Computed values

According to PBE+D4, the copper lithium fluoride CuLi2F3 (space group No. 71) (at a pressure of 4.5 GPa) has an atomic volume of 9.3 Å3/atom. According to GGA-PBEsol, the barium tin niobium oxide BaSnNb2O6 (space group No. 123) has a density of 6.740 g/cm³, a mean nearest-neighbour (NN) spacing of 2.186 Å, a cell length a of 4.049 Å, a c of 8.084 Å and a mean Ba-site bond distance (CN = 12) of 2.871 Å. According to PBE+D3(BJ), AlB3N4 (space group No. 25) (at a pressure of 4 GPa) has a maximum first-shell bond length around boron of 1.575 Å and a volumetric change of -9.132 %. According to PET-OMat-S (machine-learned potential), FeSi-type CoSi (under biaxial strain of -1% in the (001) plane) (remark: without LO-TO splitting) has a highest-frequency Γ mode without LO–TO splitting of 439 1/cm. Experimentally, unstrained CoSi (B20 cubic, P213) has a highest zone-centre phonon of 423.4 cm⁻¹ (single crystal, 40 K, inelastic neutron scattering). According to r²SCAN, Pb2SbNbO6 (space group No. 25) has a computed band-gap energy of 0.00 eV. According to r²SCAN, SnGeSi14 (space group No. 111) has a computed band-gap energy of 0.50 eV. According to GGA-PBE, the indium copper gallium oxide InCuGa2O4 (space group No. 187) has a B0 of 136 GPa. According to rSCAN, B6N5P (space group R32) (remark: doubtful: it includes the strain energy of another functional's geometry) has an E_f of -0.89 eV per atom. According to r²SCAN, In3As2Sb (space group I-4m2) has an E_f of -0.32 eV per atom. According to PBE0@PBE, the magnesium oxide MgO (space group No. 136) ([001] axis strained by +2%, remaining dimensions unchanged) has a computed band-gap energy of 5.66 eV. As measured, unstrained MgO (Fm-3m) has a band gap of 7.8 eV (direct). At the WC level, NiS (space group R3m) (on the lattice of NiSe) shows a DOS within ~0.2 eV of EF of 0.625 states/eV per atom. At the HSEsol level, a nanosheet of ScInSTe2 (remark: doubtful) shows an E_vac − E_CBM of 4.61 eV. At the GGA-PBEsol level, CdBaF2Cl2 (space group No. 166) (remark: doubtful) shows a mean nearest-neighbour (NN) spacing of 2.469 Å, a c of 20.19 Å and a mean Cd-site bond distance (CN = 2) of 2.372 Å. At the r2SCAN+rVV10 level, the chromium tungsten nitride CrWN2 (space group No. 187) (under biaxial strain of -1.5% in the (0001) plane, other dimensions fixed) shows a net magnetization of 0.42 μB per atom. According to GGA-PBEsol, the zirconium tungsten nitride ZrWN2 (space group No. 123) has an E_f of -0.95 eV per atom. According to rev-vdW-DF2, SnReSe4 (space group P2/m) (at 1 GPa) has a maximum first-shell bond length around rhenium of 2.541 Å and a volumetric change of -3.405 %. At the r2SCAN+rVV10 level, As4Sb2STe8 (space group C2/m) shows an atomic volume of 28.9 Å3/atom. According to WC, the sodium antimonide Na3Sb (space group No. 25) (at a pressure of 2 GPa) (remark: doubtful) has a DOS within ~0.2 eV of EF of 0.205 states/eV per atom and a ⟨vF⟩ of 7.134 10⁵ m/s. According to MACE-MPA-0+D3(BJ) (machine-learned potential), As2S2Te (space group I41md) has an E_f of -0.01 eV per atom. According to optB86b-vdW, Al2Ru (space group Fm-3m) has an elastic constant C44 of 40.11 GPa, a Voigt-Reuss-Hill Poisson ratio ν_VRH of 0.359, an aggregate compressional wave velocity VP of 5.983 km s⁻¹, an isotropic aggregate VS of 2.805 km s⁻¹ and a θD from elastic constants of 368.3 K. Experimentally, Al2Ru (orthorhombic TiSi2 type, Fddd) has a Debye temperature of 520 K (ceramic, from elastic constants, ultrasonic pulse echo). At the PET-OMAD-S+D3(BJ) (machine-learned potential) level, W4S5Se3 (space group No. 6) (ordered Pm structure with 25% unlike-atom pairs) shows an atomic volume of 17.4 Å3/atom. According to PET-MAD-S 1.6 (machine-learned potential), beta-Cu2BaS2 (-2% [100] uniaxial strain) has a lowest Γ-point phonon frequency excluding acoustic modes (imaginary reported as negative) of 74.47 1/cm. According to GGA-PBE, HfZrN (space group Cmmm) (-1.2% biaxial strain in the (100) plane) has an atomic volume of 15.6 Å3/atom. According to GGA-PBE, HoB2 (space group P6/mmm) (-2% biaxial strain in the (0001) plane) has a ⟨vF⟩ of 2.542 10⁵ m/s, a largest on-site spin moment of 3.767 Bohr magnetons, a strain-induced change in total energy of 11.18 meV/atom and a mean in-plane stress (negative in compression) of -7.602 GPa.